DFT results

## Hg3STe2 (space group P-3m1, #164)
PBEsol results
mean atomic volume: 24.8 A^3/atom

## PdCu4Al4Sn (space group Cm, #8), biaxial ε_∥ = +0.5%, (001) plane
PET-OMat-S (machine-learned potential) results
mean atomic volume: 15.4 A^3/atom

## 4H-Ge
GFN1-xTB (tight binding) results
mean atomic volume: 24.4 A^3/atom
expt.: Ge (Fd-3m): volume = 22.63 Å³/atom (298 K, diffraction)

## Ag2MnSi (space group Fm-3m, #225)
r²SCAN results
mean atomic volume: 16.1 A^3/atom

## wurtzite InSb
PET-OMat-S+D3(BJ) (machine-learned potential) results
mean atomic volume: 35.1 A^3/atom
expt.: InSb (F-43m): volume = 34.12 Å³/atom (diffraction)

## Cu2O (space group Pn-3m, #224), biaxial ε_∥ = -1.2%, (110) plane
rigid-ion Morse (force field) results
mean atomic volume: 12.9 A^3/atom
expt.: unstrained Cu2O (Pn-3m): volume = 12.96 Å³/atom (diffraction)

## K2NiF4-type K2MnF4
PBEsol results
mean atomic volume: 16.2 A^3/atom

## Hf2Zr2GeO10 (space group R-3m, #166)
MACE-MPA-0 (machine-learned potential) results
mean atomic volume: 10.8 A^3/atom

## B1 AlN, biaxial ε_∥ = -1.6%, (111) plane
PBE+D4 results
mean atomic volume: 7.9 A^3/atom
expt.: unstrained AlN (P63mc): volume = 10.43 Å³/atom (diffraction)

## orthorhombic ZnGeN2 (space group Pna21), -2.4% biaxial strain in the (010) plane
SevenNet-0 (machine-learned potential) results
mean atomic volume: 11.4 A^3/atom
expt.: unstrained ZnGeN2 (Pna21): volume = 11.40 Å³/atom (diffraction)

## TaVN2 (space group P-6, #174)
PET-OMat-S (machine-learned potential) results
mean atomic volume: 10.5 A^3/atom

## In3BP4 (space group P-43m, #215), P = 2 GPa
PET-MAD-S 1.6 (machine-learned potential) results
mean atomic volume: 20.9 A^3/atom

## L10 NiFe (space group P4/mmm)
EAM (force field) results
mean atomic volume: 11.3 A^3/atom
expt.: volume = 11.49 Å³/atom (diffraction)

## ordered Hf0.5Zr0.5N (space group P4/mmm, #123), biaxial ε_∥ = -1%, (001) plane
PBEsol results
mean atomic volume: 11.4 A^3/atom

## Zr2PtNi (space group P4/mmm, #123)
PET-OMat-S (machine-learned potential) results
mean atomic volume: 17.7 A^3/atom

## ordered Hf0.5Zr0.5MoC2 (space group C2/m, #12)
PBEsol results
mean atomic volume: 11.2 A^3/atom

## IrCu2Al3 (space group Fmm2, #42)
PBEsol results
mean atomic volume: 13.6 A^3/atom

## Nb2W5 (space group C2/m, #12), uniaxial [100] strain of +2%
MACE-MPA-0 (machine-learned potential) results
mean atomic volume: 16.7 A^3/atom

## ScYTa2O8 (space group C2, #5)
PBEsol results
mean atomic volume: 11.5 A^3/atom

## ordered WS1.5Se0.5 (space group Pmm2, #25)
PET-OMat-S+D3(BJ) (machine-learned potential) results
mean atomic volume: 18.2 A^3/atom

## BaSrFeBiO6 (space group F-43m, #216), P = 2 GPa
SevenNet-0 (machine-learned potential) results
remark: not the ground state
mean atomic volume: 14.1 A^3/atom

## ordered MgS0.5Te0.5 (space group P3m1, #156), biaxial ε_∥ = -1%, (0001) plane
SevenNet-0 (machine-learned potential) results
mean atomic volume: 28.1 A^3/atom

## AlWMo2 (space group P2/m, #10)
PBEsol results
mean atomic volume: 15.2 A^3/atom

## ordered Hf0.5Zr0.5MoN2 (space group P-6m2, #187)
PBE results
mean atomic volume: 11.1 A^3/atom